Computed values

SnGeSiN4 (Imma) by PET-OMat-S (machine-learned potential) => cell volume per atom 10.7 Å³/atom
rhombohedral Ba3MoO6 (R-3) by PET-OMat-S (machine-learned potential) => cell volume per atom 19.0 Å³/atom
body-centered cubic tantalum, +2% uniaxial deformation along [001] by LDA => cell volume per atom 17.2 Å³/atom; vs observed: unstrained Ta (Im-3m): volume 18.01 Å³/atom (diffraction)
PtAl6Ge2 (P-62m) by r²SCAN => cell volume per atom 16.8 Å³/atom